Computed values

Task: estimate the PBEsol+DMFT result for ZrTiFe2 (space group P4/mmm).
Answer: largest lasting moment of a d shell in the paramagnet 0.190 μB, largest instantaneous moment of a d shell 1.692 μB and mass enhancement of the quasiparticles 1.385

Experiment gives CO2 (Pa-3) at ambient pressure a volume of 14.82 Å³/atom (150 K, diffraction).
Task: estimate the HSE06+D3 result for carbon dioxide (CO2) (space group R-3m) (under 3 GPa).
Answer: volume 12.4 Å³ per atom

Q: What does r2SCAN give for SrMg2TeO6 (space group R-3) (under 7.5 GPa)?
A: The static dielectric constant is 10.6.

Q: What does r2SCAN+D3(BJ) give for KHBr2 (space group R-3m) (lattice fixed to that of KHCl2)?
A: The static dielectric constant is 5.0.

Task: estimate the HSE06 result for ScGa2N3 (space group Cmc21).
Answer: calculated smallest direct gap 3.706 eV

Q: What does PET-OMAD-S (machine-learned potential) give for BaSb2B2O7 (space group R32)?
A: The lowest optical phonon at the zone centre (negative if imaginary) is 58.09 cm⁻¹.

In experiments on LiInS2 (Pna21), the band gap is 3.56 eV (295 K, optical transmittance).
Task: estimate the SOGGA result for lithium indium sulfide (LiInS2) (space group P3m1).
Answer: calculated band gap 2.22 eV

Task: estimate the PBEsol result for NbOsSb (space group F-43m) (remark: doubtful: the gap is so narrow that the bands may be inverted).
Answer: hole mass (harmonic mean over directions) 0.524 m_e

Q: What does MACE-MPA-0 (machine-learned potential) give for Hf6N2O (space group P-31m)?
A: The formation energy is -1.47 eV per atom.

Task: estimate the MACE-MPA-0+D3(BJ) (machine-learned potential) result for AgBiOSe (space group P4/nmm) (remark: without LO-TO splitting).
Answer: highest zone-center phonon frequency 392 cm⁻¹

Task: estimate the OFR2 result for MnFe2Pd (space group I4/mmm) (remark: not the ground state).
Answer: density of states within about 0.2 eV of the Fermi level 0.732 states/eV per atom, mean Fermi velocity 3.857 10⁵ m/s, spin polarisation near the Fermi level -37.09 % and largest spin moment on one atom 3.455 μB

Q: What does PBEsol give for Ba2V2Se2OF2 (space group I4/mmm) (under uniaxial strain of -0.75% in the [100] direction) (remark: not the ground state; doubtful)?
A: The volume is 17.8 Å³ per atom.

Q: What does LAK give for lanthanum oxytelluride (La2O2Te) (space group I4/mmm) (ε = +2.25% along [110], all other strain components zero)?
A: The calculated band gap is 2.41 eV.

Q: What does r2SCAN give for In3Al2NAs4 (space group Imm2)?
A: The volume is 22.8 Å³ per atom.

Experiment gives unstrained ZnGeN2 (orthorhombic, Pna21) a band gap of 3.3 eV.
Q: What does HSE06 give for zinc germanium nitride (ZnGeN2) (space group R-3m) ((10-10) in-plane biaxial strain of -1%)?
A: The calculated smallest direct gap is 2.381 eV.

Q: What does HSE06 give for Ti4NbCo (space group P4/mmm)?
A: The calculated band gap is 0.00 eV.

Task: estimate the r2SCAN+D3(BJ) result for Au2SiS3 (space group Cmc21).
Answer: lowest optical phonon at the zone centre (negative if imaginary) 36.28 cm⁻¹

When InN (P63mc) is measured, the electron mobility is 3200 cm²/(V s) (wurtzite), the electron mobility is 3100 cm²/(V s) (300 K, Hall mobility, relatively pure samples) and the hole mobility is 30 cm²/(V s) (wurtzite, 300 K).
Q: What does PBEsol on HSE06 bands with spin–orbit coupling give for wurtzite indium(III) nitride (space group P63mc)?
A: The electron mobility at 300 K (mean over directions) is 6134 cm²/(V s), the electron mobility at 300 K (in the basal plane) is 6277 cm²/(V s), the electron mobility at 300 K (along c) is 5847 cm²/(V s), the hole mobility at 300 K (mean over directions) is 55.05 cm²/(V s), the hole mobility at 300 K (in the basal plane) is 58.30 cm²/(V s) and the hole mobility at 300 K (along c) is 48.57 cm²/(V s).

Task: estimate the PBEsol result for Co2PtGa3 (space group P4/mmm).
Answer: volume 12.5 Å³ per atom

Measurements on As2O3 (P21/c) at ambient pressure find a highest zone-centre phonon of 814 cm⁻¹ (Raman).
Q: What does PBEsol give for diarsenic trioxide (As2O3) (space group P31c) (under 7.5 GPa) (remark: without LO-TO splitting)?
A: The highest zone-center phonon frequency is 705 cm⁻¹.

Task: estimate the rVV10 result for V2MoTe6 (space group C2/m) (under uniaxial strain of -0.75% in the [010] direction).
Answer: lowest optical phonon at the zone centre (negative if imaginary) 55.60 cm⁻¹

Task: estimate the AM05 result for TiNbCN (space group P-3m1).
Answer: density of states within about 0.2 eV of the Fermi level 0.378 states/eV per atom

Task: estimate the LDA result for Zn4SSe2Te (space group Pmm2) (strained +3.6% in shear between [100] and [010]) (remark: without LO-TO splitting).
Answer: highest zone-center phonon frequency 298 cm⁻¹

Q: What does r2SCANh give for CuAl3As2Te2 (space group P-4m2) (on the lattice of CuGa3As2Te2)?
A: The calculated smallest direct gap is 1.698 eV.